DFT results

HSE06 predicts that a (011) slab of K3Zr(SO4)F5·H2O (P2_1/c, no. 14) (outermost layer H, subsurface K2F2 (out of K2O2F3), F (out of FH), O, a half layer of Zr2H2, F, K, H (out of FH), O2F (out of K2O2F3), FH and O, from the bulk band edges) has an ionization energy of 7.10 eV.
r2SCAN predicts that the iron germanide FeGe (C2/m, no. 12) has a magnetisation of 0.93 T and a spin polarisation at Fermi level of -23 %. Experiment gives FeGe (cubic B20, P213) a saturation moment per atom of 0.5 μB.